Calculated properties

formula; symmetry; case; functional; result; observed
MnZrO3; R3c; -; r²SCAN; calculated smallest direct gap 2.945 eV; -
K2NaGaP2; Ibam; +3% uniaxial strain along [010]; GGA-PBE; "lattice constant a 6.584 Å; lattice constant b 15.07 Å; lattice constant c 6.397 Å; density 2.437 g/cm³; mean distance to the nearest neighbour 2.804 Å; shortest distance from P to its first shell of neighbours 2.485 Å"; "K2NaGaP2 (Ibam): a = 6.613, b = 14.49, c = 6.401 Å (diffraction, on the paper's own axes); unstrained K2NaGaP2 (orthorhombic, Ibam): density = 2.521 g/cm³ (X-ray density)"
ZrSiO4; P4/nbm; +4.5% shear strain between [100] and [001]; HSE06@PBE; calculated smallest direct gap 5.533 eV; -
InGa3Al2As6; P3m1; -0.5% biaxial strain in the (11-20) plane; PET-OMAD-S (machine-learned potential); "energy relative to the unstrained cell 0.473 meV/atom; mean in-plane stress, positive in tension -0.637 GPa"; -